Computed values

skutterudite rhodium triantimonide / rev-vdW-DF2 / lattice parameter a 9.337 Å; vs observed: a = 9.226 Å (skutterudite)
Dy4GaSbS9 (Aea2, no. 41) / DFT-PBEsol / lattice parameter a 13.341 Å / b-axis length 13.605 Å / cell parameter along the c axis 13.904 Å; vs observed: a = 13.476, b = 13.81, c = 14.011 Å (293 K, diffraction, on the paper's own axes)
K2Ce(PO4)2 (I41/amd) / B3LYP / lattice parameter a 6.879 Å / cell parameter along the c axis 17.915 Å; vs observed: a = 7.032, c = 16.68 Å (diffraction)
Cs2CdSn3Se8 (P2_12_12_1, no. 19) / rVV10 / lattice parameter a 8.040 Å / b-axis length 12.669 Å / cell parameter along the c axis 18.761 Å; vs observed: a = 7.934, b = 12.734, c = 18.539 Å (293 K, diffraction, on the paper's own axes)
D03 Fe3Ga / r²SCAN+rVV10 / lattice parameter a 5.772 Å; vs observed: a = 5.812 Å
AgInTe2 (I-42d) / MS2 / lattice parameter a 6.446 Å / cell parameter along the c axis 12.767 Å; vs observed: a = 6.43, c = 12.64 Å (chalcopyrite, polycrystal, X-ray powder diffraction)
silver(I) chromate (Pnma, no. 62) / LAK / lattice parameter a 10.195 Å / b-axis length 7.060 Å / cell parameter along the c axis 5.612 Å; vs observed: a = 10.063, b = 7.029, c = 5.54 Å (on the paper's own axes)
C15 YIr2 (Fd-3m) / rVV10 / lattice parameter a 7.652 Å; vs observed: a = 7.524 Å (C15 Cu2Mg type)